Q: What does PBEsol give for Zr$_{2}$PbBaO$_{6}$ (Pmm2)?
A: The V/N is 14 Å3/atom.

Q: What does PBEsol give for zinc-blende cuprous iodide?
A: The V/N is 26 Å3/atom.
Measurements on it find a volume of 29.08 Å³/atom (diffraction).

Q: What does PBE+D3 give for indium metal (In) (P6$_{3}$/mmc)?
A: The N(E) within ~0.2 eV of E$_{F}$ is 0.486 states/eV per atom and the avg. Fermi velocity v$_{F}$ is 11.18 10⁵ m/s.

Task: estimate the PBE result for WZ gallium monoarsenide (-1% (10$\bar{1}$0) biaxial strain) (remark: without LO-TO splitting).
Answer: top zone-centre optical mode 263 cm^-1
Experimentally, GaAs (P63mc) has a highest zone-centre phonon of 267 cm⁻¹ (nanostructure, Raman scattering at room temperature).

Task: estimate the rev-vdW-DF2 result for Mn2Sb2O5 (P-3m1) (at 3 GPa) (remark: doubtful: the average over energy may be far from the value at the Fermi level itself, and can even change the other way).
Answer: N(E) within ~0.2 eV of E$_{F}$ 0.136 states/eV per atom and spin polarization around the Fermi energy 57.71 %

Task: estimate the r²SCAN result for TaIrO4 (Cmmm).
Answer: V/N 11 Å3/atom

Q: What does PBE give for Li4SrSe2Br2 (P4/mmm)?
A: The bulk modulus B$_{0}$ is 24 GPa.

Task: estimate the LDA result for hexagonal manganese monotelluride (+0.8% (0001) biaxial strain).
Answer: V/N 18 Å3/atom
In the lab, unstrained MnTe (P63/mmc) shows a volume of 25.25 Å³/atom (diffraction).